First-principles data

Task: estimate the GGA-PBE result for InGa2Al3Sb6 in P31m.
Answer: volume 31 Å3/atom

Task: estimate the LDA result for Janus SnSSe (-1.5% biaxial strain parallel to (0001)).
Answer: E(ε) − E(0) 4.779 meV per atom and mean in-plane normal stress in the tension-positive convention -2.174 GPa

Task: estimate the LDA result for AuSiAs in F-43m (remark: doubtful).
Answer: average band velocity magnitude at EF 5.662 10⁵ m/s

Task: estimate the GGA-PBE result for Ba₂FeSnO₆ in #225.
Answer: maximum local spin moment 3.207 Bohr magnetons and energy relative to the P4/mmm phase 12.46 meV per atom

Q: What does LDA give for Au₂SrSnO₄ in #164?
A: The volume is 16 Å3/atom.

Task: estimate the LDA result for Sb₄Se₃SI₄ in #6 (ε_[100] = +1%, uniaxial) (remark: doubtful: it includes the strain energy of another functional's geometry).
Answer: E(ε) − E(0) 0.907 meV per atom

Task: estimate the GGA-PBE result for CuSn in #194 (cell parameters taken from AuSn).
Answer: average DOS within approximately ±0.2 eV of the Fermi level 0.428 states/eV per atom and average band velocity magnitude at EF 9.873 10⁵ m/s

Q: What does LDA give for a sheet of NiPS3 (+4.5% biaxial strain in its plane) (remark: doubtful)?
A: The lowest zone-center optical phonon frequency (negative if imaginary) is 107.6 cm⁻¹.

Task: estimate the MACE-MPA-0 (machine-learned potential) result for Ta₂MoWSi₈ in #21.
Answer: volume 14 Å3/atom

Q: What does MEAM (force field) give for FePt3 in P4/mmm (+0.8% uniaxial strain along [001])?
A: The E(ε) − E(0) is 0.389 meV per atom and the σ_uniaxial (tensile > 0) is 1.113 GPa.

Task: estimate the GGA-PBE result for ZnGeN2 in R-3m.
Answer: mh* (harmonic average over directions) 0.635 m_0

Task: estimate the PBE+D3(BJ) result for TaMoS2Se2 in P-6m2.
Answer: average DOS within approximately ±0.2 eV of the Fermi level 0.451 states/eV per atom

Task: estimate the GGA-PBEsol result for TaTiSi2 in Cmmm (-2% biaxial strain in the (001) plane) (remark: without LO-TO splitting).
Answer: maximum zone-center phonon frequency (no LO-TO splitting) 380 cm⁻¹

Task: estimate the LDA (VWN) result for Sn₂PtS₆ in #164.
Answer: effective mass of electrons 0.40 m_0

Q: What does GGA-PBE give for KAg₃Se₂ in #12 (+3% biaxial strain parallel to (010))?
A: The volume is 26 Å3/atom.
In the lab, unstrained KAg3Se2 (C2/m) shows a volume of 23.98 Å³/atom (diffraction).

Q: What does GGA-PBEsol give for Si3C2Ge in Cmc21 (at 8 GPa)?
A: The d_max from C to its first coordination shell is 1.916 angstrom and the ΔV/V is -5.138 %.